Computed values

With r2SCAN, we obtain for SrAs2S4 [P1] a static dielectric constant of 18.6.

Calculations on BaCu3O4 [Cmmm] with MACE-MPA-0 (machine-learned potential) yield a lowest zone-center optical phonon frequency (negative if imaginary) of 100.1 cm-1.

Calculations on InVO2 [R-3m] (+1.5% [0001]/[1-100] shear strain) with PBEsol yield a magnetic moment per atom of 0.42 μB per atom.

Calculations on YLuV2Se8 [I-4] ((001) biaxial strain, ε = -0.75%) with PBEsol yield a lowest zone-center optical phonon frequency (negative if imaginary) of 28.67 cm-1.

With MS0, we obtain for ScAgTe2 [P-421m] a calculated Eg^dir of 0.741 eV.

With HSE06, we obtain for LiBSe2 [I-42d] a calculated VBM–CBM gap of 2.86 eV.

Calculations on ScRhIr2 [P4/mmm] with r2SCAN yield a density of 14.78 g/cm³, a mean NN distance of 2.748 angstrom, a lattice parameter a of 3.886 angstrom, a c lattice constant of 3.962 angstrom and an average Ir-site bond length (12 nearest neighbors) of 2.766 angstrom.

With rVV10, we obtain for TaN2F4 [P-1] (with the lattice vectors of VN2F4) (remark: without LO-TO splitting) a highest-frequency Γ mode without LO–TO splitting of 2322 cm-1.

With PBEsol, we obtain for Y2HfTi3Ir4 [C222] (uniaxially strained by +0.8% along [100]) a V/N of 19.4 Å3/atom.

Calculations on zinc metagermanate ilmenite (under biaxial strain of +2.4% in the (0001) plane, other dimensions fixed) with rigid-ion Morse (force field) yield an energy difference ΔE with respect to the unstrained lattice of 17.70 meV per atom and a direction-averaged in-plane stress σip (positive for tension) of 11.48 GPa.

Calculations on Pb3SnO6 [R-3] with r2SCAN yield a lattice parameter a of 5.930 angstrom, a c lattice constant of 14.19 angstrom, a density of 9.639 g/cm³, a mean NN distance of 2.178 angstrom, a d_min(Sn–first shell) of 2.070 angstrom and a distance from Sn to its farthest first-shell neighbor of 2.070 angstrom.

With HISS, we obtain for BaMn2Bi2 [I4/mmm] a magnetic moment per atom of 0.00 μB per atom.

Calculations on AgAlSiS4 [I-4] with PBEsol yield a static dielectric constant of 8.1.

With r2SCAN, we obtain for La2LuScO6 [P21/c] a V/N of 14.0 Å3/atom.

With r2SCAN+D3(BJ)-ATM, we obtain for Sr2HfSnO6 [C2/m] (on the lattice of Sr2TiSnO6) a static dielectric constant of 16.4.

With r2SCAN, we obtain for delta′-dititanium nitride (remark: without LO-TO splitting) a highest-frequency Γ mode without LO–TO splitting of 634 cm-1.

With PBEsol, we obtain for NaAgTiF6 [P312] a V/N of 14.8 Å3/atom.

With r2SCAN+SOC, we obtain for NbWMo4 [P3m1] a density of electronic states g(E) within roughly 0.2 eV on either side of the Fermi level of 0.452 states/eV per atom.

Calculations on copper selenite (CuSeO3) [P21/m] with HISS yield a magnetic moment per atom of 0.20 μB per atom. In experiments on CuSeO3 (Pnma), the saturation moment per atom is 0.16 μB (powder, SQUID magnetometry in 1 T).

Calculations on InGa3P3Sb [P3m1] with LDA yield a lowest zone-center optical phonon frequency (negative if imaginary) of 41.30 cm-1.

With vdW-DF2, we obtain for PtPdCuSn [I-4m2] a density of electronic states g(E) within roughly 0.2 eV on either side of the Fermi level of 0.457 states/eV per atom, an average vF of 6.084 10⁵ m/s, an isotropically averaged Drude plasma energy of 5.683 eV, an ab-plane unscreened plasma frequency of 4.758 eV, an intraband plasma energy for polarisation parallel to the c axis of 7.184 eV and a product of resistivity and electron mean free path, averaged over directions of 12.10 10⁻¹⁶ Ω m².

With PBEsol, we obtain for Mn2GeSe4 [I-42m] a V/N of 23.9 Å3/atom. Measurements on Mn2GeSe4 (Pnma) find a volume of 23.35 Å³/atom (diffraction).

With HSE06, we obtain for CoPt2Cu [P4/mmm] a V/N of 13.9 Å3/atom.

Calculations on K4Li4SeSTe2 [I4mm] with PET-OMAD-S (machine-learned potential) yield a bulk modulus of 22 GPa.